First-principles data

Sr1 Zn3 (space group C2/m, monoclinic) / r²SCAN+rVV10 / volume 19.9 Å³ per atom
Ag3 Cu3 Sc4 (space group Amm2, orthorhombic) / SG4 / volume 17.2 Å³ per atom
Al6 Ta2 W3 (space group Amm2, orthorhombic) / PBEsol / volume 15.5 Å³ per atom
B2 uranium monoantimonide / PBEsol / volume 24.6 Å³ per atom; vs observed: USb (Fm-3m): volume = 29.85 Å³/atom (diffraction)
B4 Co3 Ni1 (space group Pm, monoclinic) / PET-OMat-S (machine-learned potential) / volume 7.8 Å³ per atom
Al2 Cu2 Pt1 (space group P3m1, trigonal) / r2SCAN / volume 14.7 Å³ per atom
Sc6As2PSb3 (space group C2/m) / rev-vdW-DF2 / volume 22.5 Å³ per atom
Ge1 S12 Sn4 Zr1 (space group C2/m, monoclinic) / rev-vdW-DF2 / volume 22.4 Å³ per atom
Pb2Ti4O9Cl2 (space group C2/m) / SevenNet-0 (machine-learned potential) / volume 16.2 Å³ per atom
Ag2 Al1 (space group P21/m, monoclinic) / EAM (force field) (remark: doubtful: it relaxed to a cell whose proportions differ from the given one's by over 8%) / volume 16.9 Å³ per atom
Pt2 Sn1 Y2 (space group P4/mbm, tetragonal) / PBEsol / volume 21.4 Å³ per atom
ordered Zr2.5Ti0.5Sn (space group Pm, monoclinic) / PBEsol / volume 21.0 Å³ per atom
Ag2 As1 S2 Se2 Zn1 (space group C2, monoclinic) / r2SCAN / volume 23.8 Å³ per atom
Mg2ScSn3 (space group Cmmm) / r2SCAN / volume 22.9 Å³ per atom
ordered Rb2Al1.5In1.5 (space group Imm2, orthorhombic) / r2SCAN / volume 35.4 Å³ per atom
C3 Hf6 O2 (space group C2/m, monoclinic) / MACE-MPA-0 (machine-learned potential) / volume 13.2 Å³ per atom
Ba2Sr2Au4AsP3 (space group C2) / PBEsol (remark: doubtful: it relaxed to a cell whose proportions differ from the given one's by over 8%) / volume 24.1 Å³ per atom
Pb4 Se2 Sn1 Te3 (space group C2/m, monoclinic) / r2SCAN / volume 32.2 Å³ per atom
Ba2 K1 O1 Sb1 (space group C2/m, monoclinic) / PBEsol / volume 29.7 Å³ per atom
ordered W0.75Mo0.25STe (space group Cm, monoclinic) / rVV10 / volume 23.3 Å³ per atom
Ba2MgS2Br2 (space group Fmmm) / PBEsol / volume 28.3 Å³ per atom
Ir2 Lu5 (space group C2/c, monoclinic) / r2SCAN / volume 24.1 Å³ per atom; vs observed: volume = 23.72 Å³/atom (diffraction)
ordered Cu2HgSiTe1.5S2.5 (space group Pm, monoclinic) / PBEsol / volume 21.8 Å³ per atom
Cu2 S2 Sn1 Te2 Zn1 (space group Fmm2, orthorhombic) / PBEsol / volume 23.5 Å³ per atom
Al2 Ga2 Mg1 (space group I4/mmm, tetragonal) / r²SCAN+SOC / volume 18.6 Å³ per atom
Ba1 Pt1 Zn1 (space group P-6m2, hexagonal) / PBEsol / volume 25.1 Å³ per atom
C1 N3 Ta4 (space group P-6m2, hexagonal) / PET-MAD-S 1.6 (machine-learned potential) / volume 11.0 Å³ per atom
CrMnFeNi5 (space group Immm) / SOGGA (remark: doubtful) / volume 10.7 Å³ per atom
Ag1 Gd1 Ge1 (space group P-62m, hexagonal) / SevenNet-0 (machine-learned potential) / volume 21.5 Å³ per atom; vs observed: volume = 20.92 Å³/atom (diffraction)
Mn4 Ni6 Pd1 Pt1 (space group C2/m, monoclinic) / r2SCAN / volume 12.5 Å³ per atom
Cr1 Rh2 (space group P-62m, hexagonal) / r2SCAN / volume 13.0 Å³ per atom
Cs4Au4I3Br9 (space group Amm2) / r2SCAN / volume 36.8 Å³ per atom